Computed values

We ran PET-MAD-S 1.6+D3(BJ) (machine-learned potential) on YZnPO [R3̄m] and found that its volume is 16.1 Å³ per atom.
When Sc₂TiN₂ [Immm] is calculated with PET-OMat-S (machine-learned potential), the volume is 13.1 Å³ per atom.
We ran MEAM (force field) on D022 VNi₃ ((001) in-plane biaxial strain of +0.75%) and found that its volume is 12.1 Å³ per atom. When unstrained VNi3 (I4/mmm) is measured, the volume is 11.31 Å³/atom (diffraction).
When Ag2BaSrSb2 [P-4m2] is calculated with SCAN+rVV10, the volume is 32.3 Å³ per atom.
When β-diarsenic tritelluride ([0001] axis strained uniaxially by -3%) is calculated with LDA, the volume is 26.6 Å³ per atom. Experimentally, unstrained As2Te3 (C2/m) has a volume of 28.25 Å³/atom (diffraction).
We ran HSEsol on Cr₂Mn₃Al [P4/mmm] ((001) in-plane biaxial strain of +1.5%) and found that its volume is 11.0 Å³ per atom.
When Mg₃Zn₂Se₅ [I4̄m2] is calculated with PBEsol+D3, the volume is 24.4 Å³ per atom.
When K2Ag2ThS4 [C2/m] (+1.6% uniaxial strain along [100]) is calculated with HSE06, the volume is 25.7 Å³ per atom.
When Zr₂NiSb [Amm2] is calculated with MACE-MPA-0 (machine-learned potential), the volume is 19.8 Å³ per atom.
When oxygen [Cmcm] (1.5 GPa) is calculated with rVV10, the volume is 10.9 Å³ per atom.
When AcTlTe₂ [R3̄m] is calculated with PET-MAD-S 1.6 (machine-learned potential), the volume is 40.7 Å³ per atom.
We ran HSE06 on Sr₂RuGa [R3m] ((0001) in-plane biaxial strain of +1.5%) and found that its volume is 33.7 Å³ per atom.
When Sr₃Fe₂O₅ [Immm] (2 GPa) is calculated with SevenNet-l3i5 (machine-learned potential), the volume is 14.7 Å³ per atom.
We ran HSE06+D3 on InGaSeTe [P3m1] and found that its volume is 30.6 Å³ per atom.
When MgRhCu₂ [P4/mmm] is calculated with TM, the volume is 13.1 Å³ per atom.
We ran PBEsol on BeZnTe₂ [P4̄m2] ([110] axis strained uniaxially by -0.8%) and found that its volume is 24.9 Å³ per atom.
When BaHgF₄ [P4/mmm] is calculated with BLYP, the volume is 17.6 Å³ per atom.
We ran PBEsol on Al₂InBNP₃ [Cm] and found that its volume is 16.6 Å³ per atom.
When CoNi₃ [C2/m] is calculated with MACE-MPA-0 (machine-learned potential), the volume is 10.9 Å³ per atom.
We ran optB88-vdW on BaPdSi3 [I4mm] and found that its volume is 20.7 Å³ per atom.
When Pb₂CdSe₂Te [P3m1] is calculated with HSE06, the volume is 28.8 Å³ per atom.
When M'-type lutetium orthotantalate ((100) in-plane biaxial strain of +2.4%) is calculated with PBEsol, the volume is 12.1 Å³ per atom. As measured, unstrained LuTaO4 (P2/c) has a volume of 11.92 Å³/atom (diffraction).
When ScAgIn [Pm] is calculated with HSE06, the volume is 21.1 Å³ per atom.
When Mg₂RuGa₃ [R3̄m] is calculated with SevenNet-0 (machine-learned potential), the volume is 16.8 Å³ per atom.
We ran HSE06 on Be₂Zn₃Se₄Te [R3m] ((112̄0) in-plane biaxial strain of -3%) and found that its volume is 20.9 Å³ per atom.
We ran HSE06 on VGaCo₂ [P4/mmm] and found that its volume is 12.2 Å³ per atom. Measurements on VGaCo2 (Fm-3m) find a volume of 12.08 Å³/atom (diffraction).
When Be4IrAl [F-43m] is calculated with PBEsol, the volume is 9.4 Å³ per atom.
When Cu₂ScAlSe₄ [I4̄2m] is calculated with PBEsol, the volume is 22.3 Å³ per atom.
We ran PET-MAD-S 1.6 (machine-learned potential) on Ti2GaAl3 [R-3m] and found that its volume is 15.5 Å³ per atom.
We ran PBEsol on Pd₈B₃C [P422] and found that its volume is 11.5 Å³ per atom.
When Mn2NiPt9 [P-3m1] is calculated with PBEsol, the volume is 14.3 Å³ per atom.
When YIrNiP2 [I-4m2] is calculated with LDA, the volume is 14.5 Å³ per atom.